Calculated properties

rock-salt ScN in Fm-3m by BLYP → V/N 11.8 Å³ per atom; vs experimental value: volume = 10.94 Å³/atom (diffraction)
MgZr2As3Cl in P4/mmm by DFT (r2SCAN) → V/N 22.2 Å³ per atom
BiSbSe3 in R3m by PET-MAD-S 1.6+D3(BJ) (machine-learned potential) → V/N 27.9 Å³ per atom
ScAlO3 in R32 by MACE-MPA-0+D3(BJ) (machine-learned potential) → V/N 10.1 Å³ per atom; vs experimental value: ScAlO3 (Pnma): volume = 9.30 Å³/atom (283 K, diffraction)
In4NSb3 in P3m1 by PET-OMat-S (machine-learned potential) → V/N 31.2 Å³ per atom
Ca2Br3Cl in Pm by DFT (r2SCAN) → V/N 31.8 Å³ per atom
Ge4SSe7 in Pm by PBE+D3(BJ) → V/N 21.9 Å³ per atom
cubic zirconium nitride by SCAN → V/N 12.0 Å³ per atom; vs experimental value: volume = 11.99 Å³/atom (diffraction)
Ti3AuC in Pm-3m by rSCAN → V/N 14.4 Å³ per atom
In4GaAlAs6 in P3m1 by MACE-MPA-0 (machine-learned potential) → V/N 27.6 Å³ per atom
MnZn3 in Pm-3m by DFT (PBE) (remark: not the ground state) → V/N 13.9 Å³ per atom; vs experimental value: volume = 14.38 Å³/atom (diffraction)
WNb2 in P-3m1 by DFT (LDA) → V/N 16.5 Å³ per atom
ZrPtS4 in P-3m1 by rev-vdW-DF2 → V/N 20.4 Å³ per atom
YSc2InN4 in R3m by PET-OMAD-S (machine-learned potential) → V/N 12.3 Å³ per atom
CuInC2O6 in R-3 by DFT (r2SCAN) → V/N 10.4 Å³ per atom
SiGe7 in Cm by PET-OMAD-S (machine-learned potential) → V/N 22.4 Å³ per atom
NbW2CN2 in P3m1, P = 4 GPa by PET-OMat-S (machine-learned potential) → V/N 12.6 Å³ per atom
Ga2AlN3 in Cc, -3% biaxial strain in the (001) plane by PET-MAD-S 1.6 (machine-learned potential) → V/N 10.5 Å³ per atom
CdZn2SSe2 in Cm, [100] axis strained uniaxially by -0.5% by DFT (PBEsol) → V/N 23.4 Å³ per atom
Nd2ZnTiO6 in P4/mmm, at 5 GPa by DFT (PBEsol) → V/N 11.3 Å³ per atom
Ge7Si5 in C2 by optB88-vdW → V/N 22.8 Å³ per atom
B20 CoGe in P213 by revPBE → V/N 12.7 Å³ per atom
BaSrDyTaO6 in F-43m by SevenNet-0 (machine-learned potential) → V/N 15.3 Å³ per atom
PdNiGe in P63/mmc by PET-OMat-S (machine-learned potential) → V/N 13.8 Å³ per atom